{"compound": "zinc-blende aluminium antimonide", "expt.": "highest zone-centre phonon 319 cm⁻¹ (infrared reststrahlen reflectivity)", "method": "PBE+SOC", "remark": "without LO-TO splitting", "top zone-centre optical mode [cm-1]": 304}